Calculated properties

When C9H5N (space group P-1) (+1.5% biaxial strain in the (001) plane) is calculated with r2SCAN+D3(BJ), the volume is 11.1 Å³ per atom. Experimentally, unstrained C9H5N (P-1) has a volume of 11.28 Å³/atom (120 K, diffraction). When CrRu5Si4 (space group P4/mmm) is calculated with r2SCAN+rVV10 (remark: not the ground state), the volume is 12.5 Å³ per atom.